Simulation summary

Task: estimate the PBE+U result for Gd₉Co₇In₁₄ (Fm-3m).
Answer: volume per atom 22.6 Å^3/atom

Q: What does GGA-PBE give for GaAs?
A: The volume per atom is 23.8 Å^3/atom.
When it is measured, the volume is 22.59 Å³/atom (diffraction).

Task: estimate the AM05 result for CuSe (F-43m).
Answer: K_0 77 GPa

Q: What does GGA-PBE give for BiMnO₃ (R3) (remark: not the ground state)?
A: The ΔH_f is -1.36 eV/atom.

Q: What does GGA-PBE give for Ba₂TiSnO₆ (Fm-3m)?
A: The lowest zone-center optical phonon frequency (negative if imaginary) is 115.3 cm-1, the average high-frequency dielectric constant is 5.334, the static refractive index n(0) averaged over directions is 2.310 and the optical anisotropy Δn (n_e − n_o) is 0.000.

Q: What does rSCAN give for InGa₃Al₃N₇ (Cm)?
A: The CBM effective mass is 0.23 m_e.

Task: estimate the GGA-PBE result for InGaAlP₃ (P3m1) (+4.5% shear strain between [0001] and [11-20]) (remark: without LO-TO splitting).
Answer: highest-frequency Γ mode without LO–TO splitting 421 cm-1

Task: estimate the SevenNet-0 (machine-learned potential) result for SiZrO₄ (P-4m2).
Answer: volume per atom 10.5 Å^3/atom
In the lab, SiZrO4 (I41/amd) shows a volume of 10.93 Å³/atom (diffraction).

Q: What does rev-vdW-DF2 give for ZnGeN₂ (P-6m2)?
A: The volume per atom is 13.0 Å^3/atom.
When ZnGeN2 (Pna21) is measured, the volume is 11.40 Å³/atom (diffraction).

Q: What does RPBE give for ordered In₀.₅Al₀.₅P (P-6m2)?
A: The ⟨v_F⟩ is 3.473 10⁵ m/s, the Voigt–Reuss–Hill shear modulus is 20.61 GPa, the VRH Young's modulus is 55.46 GPa, the VRH Poisson's ratio is 0.345, the polycrystalline longitudinal elastic wave velocity v_l is 4.940 km/s and the polycrystalline shear wave velocity is 2.402 km/s.

Task: estimate the GGA-PBE result for In2O3 (R-3).
Answer: volume per atom 14.2 Å^3/atom
In the lab, In2O3 (R-3c) shows a volume of 12.61 Å³/atom (diffraction).

Task: estimate the SCAN result for B2 MnRh.
Answer: degree of spin polarisation around E_F 72.09 % and maximum site-projected spin moment 3.703 μB
Experimentally, MnRh (tetragonal CuAu (L1_0) type, P4/mmm) has an ordered moment of 2.3 μB (for Mn, 77 K, neutron diffraction).